{"compound": "TaMn2 Laves phase", "method": "revPBE+D3", "remark": "in its own antiferromagnetic order", "magnetic moment per atom [μB per atom]": 0.0}
{"compound": "K3Cr2P3S12", "space_group": "P21/c", "method": "HSE06+D3", "remark": "it relaxed far from the starting structure; in its own antiferromagnetic order", "magnetic moment per atom [μB per atom]": 0.0}
{"compound": "TlCr5Se8", "space_group": "C2/m", "method": "PBE0", "magnetic moment per atom [μB per atom]": 1.1}
{"compound": "GdPd3", "space_group": "Pm-3m", "lab value": "saturation moment per atom = 1.75 μB (cubic AuCu3 type, 1.8 K, isothermal magnetisation)", "method": "LDA", "remark": "in its own antiferromagnetic order", "magnetic moment per atom [μB per atom]": 0.0}
{"compound": "brown phase BaNd2CuO5", "method": "BLYP", "remark": "in its own antiferromagnetic order; 4f moments left out", "magnetic moment per atom [μB per atom]": 0.0}
{"compound": "cobalt monoboride", "space_group": "Pnma", "method": "PBE+D3", "magnetic moment per atom [μB per atom]": 0.0}
{"compound": "Mn15Si26", "space_group": "I-42d", "method": "r²SCAN+D4", "magnetic moment per atom [μB per atom]": 0.0}
{"compound": "Heusler Fe2VSn", "method": "r²SCAN+rVV10", "remark": "in its own antiferromagnetic order", "magnetic moment per atom [μB per atom]": 0.0}
{"compound": "α-dimanganese trioxide", "space_group": "Pbca", "method": "SCAN", "remark": "in its own antiferromagnetic order", "magnetic moment per atom [μB per atom]": 0.0}
{"compound": "C15 SmRh2", "lab value": "saturation moment per atom = 0.177 μB (cubic Laves)", "method": "LAK", "remark": "4f moments left out", "magnetic moment per atom [μB per atom]": 0.0}
{"compound": "GdIr2", "space_group": "Fd-3m", "lab value": "saturation moment per atom = 2.28 μB (cubic Laves)", "method": "r²SCANh", "magnetic moment per atom [μB per atom]": 2.4}
{"compound": "lutetium nickel borocarbide", "space_group": "I4/mmm", "method": "revPBE", "magnetic moment per atom [μB per atom]": 0.0}
{"compound": "C14 Laves phase NbFe2", "method": "vdW-DF-cx", "magnetic moment per atom [μB per atom]": 0.1}
{"compound": "K2FeGe3Se8", "space_group": "P21", "method": "B3LYP", "remark": "it relaxed far from the starting structure", "magnetic moment per atom [μB per atom]": 0.0}
{"compound": "marcasite-type iron diselenide", "space_group": "Pnnm", "method": "HSEsol", "magnetic moment per atom [μB per atom]": 0.0}
{"compound": "CaFeSi2O6", "space_group": "C2/c", "method": "revPBE", "remark": "in its own antiferromagnetic order", "magnetic moment per atom [μB per atom]": 0.0}